Computed values

* Tl2Hf2O5 in C2/m: hybrid DFT (HSE06) ΔHf -2.5 eV/atom
* orthorhombic Ga13Sc4 in Cmmm, No. 65: DFT (r2SCAN) net spin moment 0.0 μB per atom
* Ni5Co4S8 in F-43m: DFT-PBE net spin moment 0.0 μB per atom
* monoclinic V2LiNaO6 in C2, No. 5: hybrid DFT (HSE06) calculated band-gap energy 4.7 eV
* tetragonal Fe4Se3Br2 in P4, No. 75: r2SCAN+rVV10 ΔHf -0.4 eV/atom
* KNi4Te2Se2 in I4/mmm: DFT (r2SCAN) largest local moment 0.75 μB, net magnetization 0.00 T, Fermi-level spin polarization magnitude 0.0 %, energy gain of the FM state over the most stable alternative spin configuration -6 meV per magnetic atom
* tetragonal Sc2O6S in I-42m, No. 121: G₀W₀@r2SCAN offset of the lowest direct bandgap above the fundamental bandgap in one-shot GW before excitonic corrections 0.43 eV
* cubic Ti5O8 in F-43m, No. 216: DFT (r2SCAN) ΔHf -3.1 eV/atom
* mitrofanovite Pt3Te4: r2SCAN+rVV10 density 10.97 g/cm^3, energy relative to the most stable decomposition products -6 meV per atom, E_coh per atom 4.46 eV/atom, D(EF) 0.29 per eV per atom
* trigonal SnGe2Br4 in P-3m1, No. 164: r2SCAN+rVV10 volume 32 A^3/atom
* A15 AuTa3: DFT-PBE modulus of rigidity (G) 63 GPa, tensile modulus 170 GPa
* rhombohedral Ir3RhCo2Fe2 in R3m, No. 160: DFT (r2SCAN) density 14.16 g/cm^3, energy relative to the most stable decomposition products 95 meV per atom, E_coh per atom 5.73 eV/atom, D(EF) 0.54 per eV per atom
* tetragonal Cu4Ba2O5Br2 in I4/m, No. 87: r2SCAN+rVV10 ΔHf -1.5 eV/atom
* hexagonal VTi2KO6 in P63/mcm, No. 193: a learned potential, on a structure that the potential relaxed and DFT didn't volume of the MLFF-optimized structure without DFT optimization 14.53 A^3/atom, E_f (MLIP energy and geometry, not DFT-relaxed) -2.888 eV/atom, energy relative to competing phases from a machine-learning potential, on a geometry optimized with the potential but not with DFT 64 meV per atom
* monoclinic TlBS3 in P21/c, No. 14: DFT-PBE volume 23 A^3/atom; vs expt.: volume = 21.44 Å³/atom (diffraction)
* rhombohedral VNaF3 in R-3, No. 148: r2SCAN+U net spin moment 0.0 μB per atom